Calculated properties

crystal; space group; case; functional; result; experiment
NaTlS2; No. 33; -; r²SCANh; "ε_inf 4.84; frequency of the softest optical mode at the Brillouin-zone center 36 cm-1; max. Gamma-point phonon frequency (incl. LO/TO splitting) 322 cm-1"; -
Ca2AlNbO6; No. 14; -; hybrid DFT (HSE06); net magnetization 0.00 μ_B/atom; -
ordered AgGaTe1.5Se0.5; No. 5; -; hybrid DFT (HSE06); calculated minimum direct band gap 1.26 eV; -
Zn2GeO4; R-3; -; hybrid DFT (HSE06); calculated energy gap 4.05 eV; band gap 4.4 eV (powder, diffuse reflectance)
ScTi; No. 57; -; DFT (r2SCAN); calculated energy gap 0.00 eV; -
ZnAlPS; R3m; no spin; DFT (r2SCAN); calculated energy gap 2.22 eV; -
Zr8O3N; No. 10; (011) surface; DFT (r2SCAN); surface energy 1.83 J m-2; -
Rb2Sn3O7; No. 62; -; DFT (r2SCAN); E_form -1.85 eV/atom; -
Mg2Pt2Ga; No. 15; -; DFT (r2SCAN); "rms electron velocity at the Fermi level 6.90 10⁵ m/s; a-axis plasma energy ħω_p 3.25 eV; intraband plasma frequency for b-axis polarisation 3.10 eV; c-axis plasma frequency 5.29 eV"; -
Bi4O7; P-1; temperature: 300; Boltzmann equation in PET-MAD, on a structure that the potential relaxed and DFT didn't; "direction-averaged lattice thermal conductivity at 300 K from the phonon BTE with a machine-learning interatomic potential 1.05 W/(m K); lattice thermal conductivity along the most conductive direction at 300 K from the Boltzmann transport equation with a machine-learned potential 1.35 W/(m K); phonon thermal conductivity κ_ph in the direction where it is lowest, from the Boltzmann equation with an ML potential at 300 K 0.79 W/(m K); ratio of maximum to minimum directional lattice thermal conductivity at 300 K from the Boltzmann transport equation with a machine learning interatomic potential 1.71; κ_L,avg (300 K, isotopically pure, BTE, MLIP) 1.05 W/(m K); MLIP-BTE average phonon linewidth normalized by frequency at 300 K 6.73 %"; -
SrIn2S4; No. 70; (121) surface; DFT (r2SCAN); surface energy 0.46 J m-2; -
Pt2Sc2O7; No. 227; -; Boltzmann equation in r²SCAN; "fraction of the phonon thermal conductivity carried by interband tunneling at 300 K (r2SCAN BTE) 3.00 %; max/min LTC anisotropy at 300 K (DFT-r2SCAN + BTE) 1.00; lowest directional κ_L at 300 K (r2SCAN, phonon BTE) 16.65 W/(m K); mean relative phonon linewidth at 300 K (r2SCAN) 1.9 %; κ_l,avg at T = 300 K (r²SCAN) 16.65 W/(m K)"; -